PBEsol+D3(BJ) gives monoclinic InGaO3 in C2/m a theoretical direct band gap of 1.298 eV. In experiments on it, the band gap is 3.3 eV (β-Ga2O3 type, approximate).

DFT-PBEsol gives WRuO4(100) surface in P-42_1m (7.1 Å thick) (remark: doubtful: the gap is so narrow that the bands may be crossed or inverted) a theoretical direct band gap of 0.282 eV.

HSE06@PBE predicts that a sheet of ordered Hf0.5Zr0.5Se2 in P2_1/m (layer count 2) (remark: doubtful: the step to a band edge, which was taken from another method's bands, may not hold here) has a theoretical direct band gap of 1.171 eV.

DFT-PBE gives chalcopyrite ZnSiP2(110) surface (17.2 Å thick) a theoretical direct band gap of 1.146 eV. Experiment gives bulk ZnSiP2 (chalcopyrite, I-42d) a smallest direct gap of 2.96 eV (298 K, at Gamma).

PBEsol+D3(BJ) gives Ga2AlSb3 in Imm2 a theoretical direct band gap of 0.543 eV.

DFT (r2SCAN) predicts that the (100) surface of lautite (CuAsS) (11.2 Å thick) has a theoretical direct band gap of 0.450 eV.

DFT-PBE predicts that PtPdF8(100) surface in C2 (6.7 Å thick) (remark: doubtful: the gap is so narrow that the bands may be crossed or inverted) has a theoretical direct band gap of 0.167 eV.

DFT (LDA) predicts that marcasite-type RuAs2 in Pnnm has a theoretical direct band gap of 0.771 eV.

DFT-PBE gives ordered Ga0.5Al0.5N in Pmc2_1 a theoretical direct band gap of 3.029 eV.

HSE06@PBE gives wurtzite CdSe(11-20) surface in P6_3mc (4.3 Å thick) a theoretical direct band gap of 2.950 eV. In the lab, bulk CdSe (hexagonal, P63mc) shows a band gap of 1.8 eV.

DFT-PBE predicts that anticotunnite Na2S(010) surface (4.3 Å thick) has a theoretical direct band gap of 1.643 eV.

DFT-PBE gives the (100) surface of K4NaCl5 in C2/m (6.4 Å film) a theoretical direct band gap of 3.017 eV.

HSE06@PBE gives the (010) surface of Ge2N2O in Cmc21 (5.8 Å film) a theoretical direct band gap of 2.765 eV.

HSE06@PBE predicts that a (0001) film of In2O3 (~10 Å thick, outermost In replaced by Y) has a theoretical direct band gap of 3.517 eV.

HSE06@PBE gives a sheet of ZrSSe in P3m1 (layer count 5) (remark: doubtful: differences from other cells or methods may come from unequal k-meshes, smearings or other settings) a theoretical direct band gap of 2.102 eV.

PBE0@PBE predicts that a sheet of GaS in P6_3mc (1L nanosheet) has a theoretical direct band gap of 4.325 eV. In experiments on bulk GaS (P63/mmc), the smallest direct gap is 3.05 eV.

hybrid DFT (HSE06) predicts that the (11-20) surface of wurtzite MgTe in P63mc (6.9 Å film) has a theoretical direct band gap of 3.507 eV. In the lab, bulk MgTe (β, wurtzite, P63mc) shows a band gap of 3.49 eV (direct).

hybrid DFT (HSE06) predicts that α-cristobalite SiO2(001) surface (5.2 Å thick) has a theoretical direct band gap of 5.087 eV. When bulk SiO2 (P42/mnm) is measured, the optical gap is 8.75 eV (single crystal, 290 K, optical absorption threshold).

DFT-PBE gives SrCd2As2(10-11) surface in P-3m1 (10.2 Å thick) a theoretical direct band gap of 0.614 eV.

r2SCAN+D3(BJ) gives a sheet of BiSbI6 in R3 (layer count 2) a theoretical direct band gap of 2.515 eV.

hybrid DFT (HSE06) gives a sheet of GeSb2Te4 in R3m (1L nanosheet) a theoretical direct band gap of 0.734 eV.

DFT (r2SCAN) gives InGaAlSb3(100) surface in Imm2 (11.1 Å thick) a theoretical direct band gap of 0.846 eV.

HSE06@PBE predicts that phenacite-type Ge3N4(0001) surface (4.7 Å thick) has a theoretical direct band gap of 1.282 eV.

PW91 predicts that Y2O3(0001) surface in R-3c (10.1 Å thick) has a theoretical direct band gap of 2.341 eV. Measurements on bulk Y2O3 (Ia-3) find a band gap of 5.6 eV (approximate value).